Simulation summary

According to r2SCAN+U, a random alloy of GdTi0.5Mn0.5O3 in No. 62 has a volume per atom of 12.1 A^3/atom.
At the r2SCAN+rVV10 level, a random alloy of Pb0.756Cd0.244S in No. 225 shows a volume per atom of 24.7 A^3/atom.
At the r2SCAN level, LaBi3Mn4O12 in No. 6 shows a volume per atom of 11.9 A^3/atom.
Experimentally, Cr2Se3 (R-3) has a volume of 19.49 Å³/atom (diffraction). At the r2SCAN level, rhombohedral Cr2Se3 in No. 148 shows a volume per atom of 20.5 A^3/atom.
In experiments on BaMnF4 (Cmc21), the volume is 15.93 Å³/atom (255 K, diffraction). At the r2SCAN+U level, BaMnF4 in Cmc21 shows a volume per atom of 15.9 A^3/atom.
Measurements on Pr2(HPO3)3·H2O (P21/c) find a volume of 11.94 Å³/atom (diffraction). According to r2SCAN, Pr2(HPO3)3·H2O in P21/c has a volume per atom of 12.1 A^3/atom.
At the r2SCAN+rVV10 level, AgSbI in P-1 shows a volume per atom of 31.8 A^3/atom.
At the r2SCAN level, CaVO3 in No. 167 shows a volume per atom of 10.7 A^3/atom.
At the r2SCAN+rVV10 level, RbH2I3 in P-1 shows a volume per atom of 36.0 A^3/atom.
According to r2SCAN, lapieite (CuNiSbS3) has a volume per atom of 18.8 A^3/atom.
According to r2SCAN+rVV10, a random alloy of Pt0.762W0.238Se2 in No. 164 has a volume per atom of 22.1 A^3/atom.
At the r2SCAN level, a random alloy of TiZrS in No. 58 shows a volume per atom of 16.7 A^3/atom.
According to r2SCAN+rVV10, a random alloy of CdMgSe (Cd content 25.7%) in No. 216 has a volume per atom of 26.6 A^3/atom.
At the r2SCAN level, a random alloy of Ba0.75Ca0.25Al4 in No. 139 shows a volume per atom of 23.0 A^3/atom.
According to r2SCAN, a random alloy of V3Si0.5Sn0.5 in No. 223 has a volume per atom of 14.0 A^3/atom.
According to r2SCAN, a random alloy of ScLuO3 in No. 206 has a volume per atom of 12.9 A^3/atom.